| formula | symmetry | case | observed | method | remark | result |
|---|---|---|---|---|---|---|
| 2H-tungsten diselenide | - | - | smallest direct gap 1.62 eV (300 K, piezoreflectance) | GFN1-xTB (tight binding) | - | computed smallest direct gap 1.970 eV |
| manganese phosphide | P6_3/mmc, no. 194 | - | MnP (CoP type): formation enthalpy -23 kcal/mol (298 K) | SevenNet-0 (machine-learned potential) | - | formation energy -0.50 eV/atom |
| ottemannite Sn2S3 | Pnma | - | - | GGA-PBE | - | computed smallest direct gap 0.521 eV |
| Co11Rh | Pmm2, no. 25 | (100) plane strained biaxially by +4.5% | - | MACE-MPA-0 (machine-learned potential) | - | energy relative to the unstrained cell 48.38 meV/atom; mean in-plane stress, positive in tension 14.38 GPa |
| IrMn | P4/mmm | -1.5% uniaxial strain along [110] | - | GGA-PBE | doubtful | magnetic moment 0.53 μB/atom |
| Cr3MnGaIn | P4mm | - | - | PET-OMat-S (machine-learned potential) | - | volume 13.5 Å³/atom |
| NiGd | Cmcm, no. 63 | uniaxial [001] strain of -1.2% | unstrained NiGd (Cmcm): volume 20.66 Å³/atom (diffraction) | GGA-PBE | - | volume 20.6 Å³/atom |
| Ni3Fe | R-3m | - | Ni3Fe (Cu3Au type, Pm-3m): saturation moment per atom 1.2 μB (0 K, ordered state) | LAK | - | magnetic moment 1.26 μB/atom |
| ZnSnO2 | P4mm | - | - | LDA (VWN) | - | electron effective mass 0.34 m_e |
| VTi2CN2 | P-3m1, no. 164 | - | - | GGA-PBE | doubtful | formation energy -1.22 eV/atom |
| TiTaSi4 | Amm2 | - | - | PET-OMat-S (machine-learned potential) | - | formation energy -0.44 eV/atom |
| Zn3MgO4 | P3m1, no. 156 | - | - | PET-OMAD-S+D3(BJ) (machine-learned potential) | - | volume 11.6 Å³/atom |